DFT results

At the LDA level, WMoS2Se2 (P-6m2) shows a calculated band gap of 0.59 eV. When WMoS2Se2 (alloy, P63/mmc) is measured, the optical gap is 1.74 eV (nanostructure, UV-Vis absorbance).
According to revPBE, the tantalum niobium vanadium nitride TaNbVN3 (P3m1) (remark: doubtful) has an electronic density of states near the Fermi level (within about 0.2 eV) of 0.109 states/eV per atom.
According to PBE+D3(BJ), TaWSSe3 (P3m1) (-3% uniaxial strain along [11-20]) has a mean transverse strain ε_trans of 0.525 %.
According to LDA, the tantalum vanadium nitride TaVN2 (P4/mmm) has a formation energy of -1.34 eV per atom.
According to revPBE, the indium copper oxide InCu3O2 (Pmma) has an electronic density of states near the Fermi level (within about 0.4 eV) of 0.154 states/eV per atom.
At the MACE-MPA-0 (machine-learned potential) level, Mn2ZnTe3 (P-3m1) shows a formation energy of -0.16 eV per atom.
According to r2SCAN, the tin germanide Sn3Ge5 (Pm) (+0.5% biaxial strain in the (001) plane) has an electronic density of states near the Fermi level (within about 0.2 eV) of 0.086 states/eV per atom, an elastic strain energy of 0.381 meV per atom and an average of the two in-plane principal stresses (tension taken as positive) of 0.588 GPa.
At the HSE06+D3(BJ) level, CdZnO2 (P3m1) shows a calculated minimum direct band gap of 1.177 eV.
At the PBE level, YScO3 (yttrium scandate) (R3c) shows a formation energy of -3.55 eV per atom.
According to PBE, the Li-Pt compound LiPt (Pm-3m) has a K_0 of 110 GPa.
According to r²SCAN+D3(BJ), GeSnS2Se2 (P3m1) has an average volume per atom of 23.0 Å³ per atom.
According to LDA, TaNbCN (Cm) (-2.4% uniaxial strain along [010]) has an electronic density of states near the Fermi level (within about 0.4 eV) of 0.379 states/eV per atom.
According to PET-OMAD-S (machine-learned potential), the W-Mo compound W7Mo (P-4m2) (+1.6% uniaxial strain along [001]) has an elastic strain energy of 5.463 meV per atom and a tension-positive uniaxial stress of 6.753 GPa.
At the r2SCAN level, the barium ruthenium chromium oxide Ba4RuCrO8 (P4/mmm) shows a magnetization M of 0.00 Bohr magnetons per atom.
At the PBE+U level, Gd2Ir3Ga9 (Cmcm) shows an a of 13.16 Å, a b of 7.633 Å and a lattice constant c of 9.560 Å.
At the r2SCAN level, the hafnium zirconium sulfide HfZr3S8 (P-4m2) shows a calculated band gap of 1.08 eV.